DFT results

crystal	symmetry	case	measured	functional	remark	result
L10 NiFe	P4/mmm, No. 123	-	a = 2.533, c = 3.582 Å (tetrataenite, tetraauricupride type, primitive tetragonal cell, Z=1); NiFe (tetrataenite, P4/mmm): density = 8.275 g/cm³ (calculated from cell)	PBEsol	-	crystal density 8.822 g/cm³; average nearest-neighbor distance ⟨d$_{NN}$⟩ 2.474 angstrom; cell length a 2.474 angstrom; c-axis lattice parameter 3.524 angstrom; smallest separation between any nickel atom and another atom 2.474 angstrom
C4 Ge3 Si7	Cm, No. 8	+3% [001] uniaxial strain, lateral dimensions fixed	-	PBE	-	electronic density of states near the Fermi level (within about 0.4 eV) 0.134 states/eV per atom; strain-induced change in total energy 7.616 meV atom⁻¹; tension-positive uniaxial stress 6.074 GPa
NiVAlO4	Imma	-	-	PBE+U	-	formation energy -2.46 eV/atom
NaCaCrF6	P-31c	-	-	PBE+U	-	net spin moment 0.33 μ_B/atom
Mn1 O6 Se2	P2$_1$/c, No. 14	-	-	PBE+U	-	net spin moment 0.33 μ_B/atom
Mo1 Si6 W2	C222, No. 21	-	-	PBE	-	compression modulus 216 GPa
K1 Nb1 Se3	R3m, No. 160	-	-	revPBE	-	theoretical direct band gap 0.697 eV
Mo6 S8 Sb1	R$\bar{3}$, No. 148	biaxially strained by +4.5% in the (0001) plane, cell otherwise fixed	-	r²SCAN	-	average nearest-neighbor distance ⟨d$_{NN}$⟩ 2.448 angstrom; distance from sulfur to the closest atom in its first coordination shell 2.415 angstrom; maximum first-shell bond length around sulfur 2.659 angstrom
Ag1 Mo4	Fmmm, No. 69	-1.5% [010] uniaxial strain	-	PBE	-	V/N 16.1 A^3/atom
Al1 N5 Sc2 Y2	R3m, No. 160	under 5 GPa pressure	-	PBEsol	-	cell length a 3.205 angstrom; c-axis lattice parameter 38.98 angstrom; crystal density 5.240 g/cm³; average nearest-neighbor distance ⟨d$_{NN}$⟩ 2.234 angstrom; distance from scandium to the closest atom in its first coordination shell 2.233 angstrom; maximum first-shell bond length around scandium 2.250 angstrom
Al2 Cu1	P$\bar{3}$m1, No. 164	-	Al2 Cu1 (I4/mcm): volume = 14.96 Å³/atom (diffraction)	PET-OMat-S (machine-learned potential)	-	V/N 14.7 A^3/atom
hcp Pd	P63/mmc	-	Pd (Fm-3m): shear modulus = 43 GPa (polycrystal, coarse-grained, fully dense), Young's modulus = 117 GPa (cold worked)	PBE	-	Fermi velocity averaged over the Fermi surface 2.353 10⁵ m/s; G$_{Hill}$ 34.57 GPa; polycrystalline Young's modulus (Hill) 97.04 GPa; C$_{11}$ 226.1 GPa; C$_{12}$ 163.7 GPa; C$_{13}$ 120.4 GPa
Au1 Cu1 In1	P3m1, No. 156	-	-	RPBE	-	electronic density of states near the Fermi level (within about 0.2 eV) 0.331 states/eV per atom; Fermi velocity averaged over the Fermi surface 9.719 10⁵ m/s
Be2 C1 Ca1 S1	P3m1, No. 156	(0001) in-plane biaxial strain of +3.6%	-	PBEsol+D3(BJ)	doubtful; without LO-TO splitting	highest phonon wavenumber at q = 0 (without LO–TO splitting) 867 1/cm
anti-CdI2-type dititanium oxide	-	under 2 GPa pressure	-	PBE	-	electronic density of states near the Fermi level (within about 0.2 eV) 0.361 states/eV per atom; Fermi velocity averaged over the Fermi surface 3.792 10⁵ m/s
alpha-titanium	-	(0001) in-plane biaxial strain of -0.8%	unstrained Ti (P63/mmc): a = 2.951, c = 4.679 Å; unstrained Ti (α (hcp), P63/mmc): density = 4.54 g/cm³ (293 K)	PBE	-	cell length a 2.915 angstrom; c-axis lattice parameter 4.680 angstrom; crystal density 4.615 g/cm³; average nearest-neighbor distance ⟨d$_{NN}$⟩ 2.883 angstrom; distance from titanium to the closest atom in its first coordination shell 2.883 angstrom; maximum first-shell bond length around titanium 2.915 angstrom